Comparing methods with experiment: lattice constant c

matlockite-type YOCl: expt.: 6.597 Å (PbFCl type) | calculated: DFT-PBEsol 6.574 Å; DFT (r2SCAN) 6.693 Å; DFT-PBE 6.757 Å
CaGaGe (P63/mmc): expt.: 17.315 Å (diffraction) | calculated: DFT-PBEsol 16.86 Å
Sr3Fe2O7 (I4/mmm): expt.: 20.146 Å (Ruddlesden-Popper n=2) | calculated: DFT (r2SCAN) 20.11 Å
CsNiBr3 (P63/mmc): expt.: 6.24 Å (hexagonal, cell with a = 7.50 A); 12.48 Å (hexagonal, doubled cell with a = 7.49 A); 6.202 Å (100 K, diffraction) | calculated: DFT (r2SCAN) 6.267 Å; hybrid DFT (HSE06) 6.339 Å
SrPd2As2 (I4/mmm): expt.: 10.179 Å; 10.167 Å (ThCr2Si2-type, collapsed tetragonal, powder XRD) | calculated: DFT (LDA) 10.14 Å; DFT (r2SCAN) 10.32 Å; DFT-PBE 10.37 Å
YCu4Al8 (I4/mmm): expt.: 5.16 Å (CeMn4Al8 type); 5.146 Å (Mn12Th type) | calculated: DFT-PBEsol 5.09 Å; DFT-PBE 5.139 Å; DFT (r2SCAN) 5.09 Å
Bi2Te (P-3m1): expt.: 18.068 Å (powder XRD); 17.922 Å (295 K, synchrotron powder XRD); 17.915 Å (powder XRD) | calculated: DFT (LDA) 17.52 Å; r2SCAN+D3(BJ) 18.27 Å
zircon-type BTaO4: expt.: 5.486 Å (diffraction) | calculated: DFT-PBEsol 5.484 Å; DFT (r2SCAN) 5.482 Å; DFT-PBE 5.526 Å